Computed values

SSeW (R3m, #160) | rev-vdW-DF2 | mean atomic volume 19.5 Å³/atom
niobium phosphide (I4$_1$md, #109), (001) biaxial strain, ε = +2.25% | DFT-r2SCAN | mean atomic volume 16.5 Å³/atom
CaSrO4 (I422), +3% uniaxial strain along [001] | optB86b-vdW | mean atomic volume 12.9 Å³/atom
ordered Mg$_{0.5}$Zn$_{0.5}$Ir$_2$O$_4$ (F$\bar{4}$3m, #216) | PBEsol+U | mean atomic volume 11.4 Å³/atom
GeSiSn (Pmm2, #25), +0.75% uniaxial deformation along [001] | SCAN | mean atomic volume 25.6 Å³/atom
HgLiMg$_2$ (Fm$\bar{3}$m, #225) | WC | mean atomic volume 19.1 Å³/atom
InN$_3$ScY (P3m1, #156) | SevenNet-l3i5 (machine-learned potential) | mean atomic volume 13.1 Å³/atom
δ′-dititanium nitride | PET-MAD-S 1.6 (machine-learned potential) | mean atomic volume 12.6 Å³/atom [lab value: volume 12.58 Å³/atom (diffraction)]
GdMn4Zn8 (I4/mmm) | PBE+U | mean atomic volume 15.8 Å³/atom
Fe$_3$Mn (P4/mmm, #123) | PET-OMat-S (machine-learned potential) | mean atomic volume 11.2 Å³/atom
Cl$_3$In$_4$N$_3$ (Cm, #8), (001) biaxial strain, ε = +1% | DFT-PBE (remark: doubtful: the cell may not be fully relaxed) | mean atomic volume 22.4 Å³/atom
Al$_4$CuRu (P4/mmm, #123), (001) biaxial strain, ε = +1% | DFT-PBEsol | mean atomic volume 16.6 Å³/atom
TaNbAsP (Cm), +1.2% uniaxial strain along [010] | DFT-r2SCAN | mean atomic volume 16.7 Å³/atom
Gd$_2$Ge$_2$Mg (P4/mbm, #127), -0.75% uniaxial deformation along [001] | DFT-PBE | mean atomic volume 23.1 Å³/atom [lab value: unstrained Gd2Ge2Mg (P4/mbm): volume 22.77 Å³/atom (diffraction)]
Ag$_2$F$_8$Li$_3$Mn (Cm, #8) | PBE+U | mean atomic volume 13.3 Å³/atom
ordered Ba$_{0.5}$Sr$_{0.5}$TiO$_3$ (I4mm, #107) | DFT-PBEsol | mean atomic volume 12.3 Å³/atom
FeB-type titanium monosilicide | DFT-PBE | mean atomic volume 14.9 Å³/atom
lithium gallate (Cmmm, #65) | vdW-DF-cx | mean atomic volume 11.5 Å³/atom [lab value: LiGaO2 (Pna21): volume 10.75 Å³/atom (diffraction)]
InAl2Sb3 (P3m1) | PET-OMAD-S (machine-learned potential) | mean atomic volume 30.8 Å³/atom
ordered Cd$_{0.5}$Zn$_{0.5}$S$_{0.5}$Se$_{0.5}$ (P$\bar{6}$m2, #187) | rev-vdW-DF2 | mean atomic volume 26.5 Å³/atom
CoNi3Si8 (Cmmm), +3% biaxial strain in the (001) plane | DFT-PBE | mean atomic volume 13.7 Å³/atom
ordered Ba$_{0.5}$Sr$_{0.5}$Hf$_{0.5}$Ti$_{0.5}$O$_3$ (F$\bar{4}$3m, #216) | DFT-PBEsol | mean atomic volume 13.1 Å³/atom
ordered InAs$_{0.75}$P$_{0.25}$ (P$\bar{4}$3m, #215) | DFT-PBEsol | mean atomic volume 27.5 Å³/atom
aluminum nitride, (0001) biaxial strain, ε = -0.75% | MEAM (force field) | mean atomic volume 10.4 Å³/atom [lab value: unstrained AlN (P63mc): volume 10.43 Å³/atom (diffraction)]